First-principles data

Within r²SCAN, tellurium(VI) oxide (R3̄c) is found to have a computed band gap of 2.0 eV. Measurements on it find a band gap of 3.25 eV (VF3-type rhombohedral (phase I, beta-TeO3), powder).
Within r2SCAN+rVV10 with independent particles and HSE06's gap, CsTl₄BrF₄ (Cmmm) (gap: HSE06, wavelength: 589, thickness: 500) is found to have an electronic contribution to the relative permittivity at the independent-particle level of 3.93.
Within HSE06, Zr₂WSn (F4̄3m) is found to have a computed smallest direct gap of 0.07 eV.
defect chalcopyrite HgIn₂Te₄ (I4̄) was studied in HSEsol, where its formation enthalpy equals -0.4 eV per atom.
Ti4CrBeTe2 (I4/mcm) was studied in r²SCAN, where its elastic shear modulus equals 60 GPa and its Young's modulus (Y) equals 152 GPa.
Within r²SCAN, LiAgO₂ (P4₂/mmc) is found to have a calculated density of 5.28 g cm⁻³, a decomposition energy (negative if stable) of -8 meV/atom and a cohesive energy of the solid of 3.43 eV per atom.
Sb₂(NH₃)NH₂Cl₁₁ (P1) was studied in r2SCAN+D3, where its calculated density equals 2.60 g cm⁻³.
Within r²SCAN, HfZr₂O₅Te (Pmmn) is found to have a computed band gap of 1.0 eV.
calcium carbodiimide (R3̄m) was studied in derived from r2SCAN and from AFQMC on cohesion (with the RPA's size correction), where its volumetric cohesive energy from auxiliary-field quantum Monte Carlo equals 0.395 eV/Å³.
BaCa(CO₃)F₂ (P6₃/mmc) was studied in r²SCAN, where its magnetization M equals 0.0 μB/atom.
Within GW (G0W0 from r2SCAN), Cs4PdPb4 (I-4) (start: r²SCAN) is found to have a computed band gap of 0.6 eV.
Cs₂CaScI₆ (Imm2) was studied in r2SCAN+rVV10, where its formation enthalpy equals -1.7 eV per atom.
Within PBE, potassium triiodide (C2/m) is found to have a formation enthalpy of -0.8 eV per atom. Experiment gives KI3 (phase not stated) a formation enthalpy of -76.6 kcal/mol (298 K).
Within r2SCAN+rVV10, PbCr₃O₆ (C2/m) is found to have a formation enthalpy of -2.1 eV per atom.
Within r2SCAN+rVV10, BaZnCl₄ (I4₁/a) is found to have an elastic shear modulus of 13 GPa and a Young's modulus (Y) of 34 GPa.
Within r2SCAN+rVV10, Ca₆TeI₁₀ (P1̄) is found to have a V/N of 40 Å3/atom.
tetragonal silver tetraiodomercurate(II) was studied in the RPA on the volume (on PBEsol's orbitals), where its volume in the random-phase approximation equals 36.31 Å3/atom. In experiments on it, the volume is 36.01 Å³/atom (diffraction).
Ca2NiMnO6 (P21/c) was studied in PBE, where its magnetization M equals 0.3 μB/atom.
WSF4 (I4mm) was studied in r2SCAN+U+rVV10, where its computed band gap equals 4.0 eV.
Within r²SCAN, K3CrAs2 (Ibam) is found to have a formation enthalpy of -0.5 eV per atom.
magnesium antimonate (P3̄1m) was studied in r²SCAN, where its formation enthalpy equals -1.9 eV per atom. In experiments on MgSb2O6 (P42/mnm), the formation enthalpy is -1733 kJ/mol, or -1.996 eV per atom (at 298 K, from the Gibbs energy and entropy).
Within r²SCAN, AgAsTeO₆ (P312) is found to have a formation enthalpy of -1.0 eV per atom.
NaMnP₂O₇ (C2) was studied in r2SCAN+U, where its calculated density equals 3.41 g cm⁻³ and its decomposition energy (negative if stable) equals 35 meV/atom.
Within r2SCAN+rVV10, Bi₃InSe₆ (P2₁/m) is found to have a calculated density of 7.15 g cm⁻³ and a cohesive energy of the solid of 3.11 eV per atom.